First-principles data

[DFT (r2SCAN)] Cu3Au-type Pt3Ti, pressurized to 12 GPa: V/N = 14.4 Å^3/atom; vs expt.: Pt3Ti (Pm-3m) at ambient pressure: volume 14.80 Å³/atom (diffraction)